| Formula | Symmetry | Case | Method | Remark | Result | expt. |
|---|---|---|---|---|---|---|
| InGaSe$_2$ | P6$_3$mc | - | PBE+D4 | - | hole mass (harmonic mean over directions) 0.129 m_e | - |
| NaLiS$_2$ | P6$_3$/mmc | (0001) in-plane biaxial strain of +3% | WC | - | hole mass (harmonic mean over directions) 0.766 m_e; energy relative to the unstrained cell 7.452 meV/atom; mean in-plane stress, positive in tension 1.958 GPa | - |
| MgCdZnO$_3$ | P3m1 | - | DFT-r2SCAN | doubtful | hole mass (harmonic mean over directions) 1.108 m_e | - |
| LiAuS$_2$ | Pnnm | - | WC | - | hole mass (harmonic mean over directions) 1.012 m_e | - |
| Hf2Zr3O10 | I4/mmm | +1.2% biaxial strain in the (001) plane | DFT-PBEsol | - | hole mass (harmonic mean over directions) 0.698 m_e; energy relative to the unstrained cell 5.625 meV/atom; mean in-plane stress, positive in tension 7.298 GPa | - |
| LiBO2 | P21/c | -2.25% uniaxial strain along [001], other dimensions held | DFT-PBEsol | doubtful | hole mass (harmonic mean over directions) 2.127 m_e | - |
| Y$_2$AsPO$_8$ | I-42d | - | DFT-PBEsol | doubtful | hole mass (harmonic mean over directions) 3.711 m_e | - |
| In$_4$Ga$_4$SSe$_7$ | Pm | - | PBE+D3(BJ) | - | hole mass (harmonic mean over directions) 0.160 m_e | - |
| Ba$_2$BiTaO$_6$ | Pmm2 | - | DFT-PBEsol | doubtful | hole mass (harmonic mean over directions) 0.945 m_e | - |
| Cs6OCl4 | R-3c | +2% uniaxial strain along [0001], other dimensions held | DFT-r2SCAN | doubtful | hole mass (harmonic mean over directions) 6.772 m_e | - |
| Sc$_3$C$_2$Cl | P-3m1 | - | DFT-r2SCAN | doubtful | hole mass (harmonic mean over directions) 0.594 m_e | - |
| InGa4YN6 | P3m1 | - | WC | - | hole mass (harmonic mean over directions) 0.581 m_e | - |
| In$_3$GaSe$_3$S | P3m1 | - | PBE+D3(BJ) | - | hole mass (harmonic mean over directions) 0.146 m_e | - |
| InAl$_3$As$_4$ | P-43m | uniaxial strain ∥ [001]: +2.25%, transverse dimensions constant | GLLB-SC | - | hole mass (harmonic mean over directions) 0.231 m_e | - |
| Zr$_3$SiO$_8$ | Amm2 | - | DFT-PBE | doubtful | hole mass (harmonic mean over directions) 2.432 m_e | - |
| Pb3Ta2O8 | C2 | - | DFT-r2SCAN | - | hole mass (harmonic mean over directions) 1.317 m_e | - |
| K$_4$AgAuBi$_2$ | C2/m | - | DFT-r2SCAN | - | hole mass (harmonic mean over directions) 1.261 m_e | - |
| TaNbS$_5$ | Pmn2$_1$ | - | DFT-PBE | - | hole mass (harmonic mean over directions) 0.967 m_e | - |
| CaO2 | I4/mmm | - | DFT-PBE | doubtful | hole mass (harmonic mean over directions) 1.877 m_e | - |
| hexagonal CdTe | - | +3% biaxial strain parallel to (0001), zero out-of-plane strain | DFT-PBE | - | hole mass (harmonic mean over directions) 0.112 m_e; energy relative to the unstrained cell 14.30 meV/atom; mean in-plane stress, positive in tension 2.146 GPa | unstrained CdTe (F-43m): hole mass 0.72 mₑ (of the heavy hole) |
| Cd$_3$ZnSe$_4$ | P3m1 | uniaxial strain ∥ [11-20]: +4.5%, transverse dimensions constant | PW91 | - | hole mass (harmonic mean over directions) 0.183 m_e | - |
| Bi2Te2S | - | sheet | DFT-PBE | - | hole mass (harmonic mean over directions) 0.350 m_e | - |
| cubic PbTiO3 | Pm-3m | - | WC | - | hole mass (harmonic mean over directions) 0.415 m_e | - |
| Cd2Sc2InGaO8 | C2/m | -3% biaxial strain in the (010) plane, other dimensions held | WC | doubtful | hole mass (harmonic mean over directions) 1.436 m_e | - |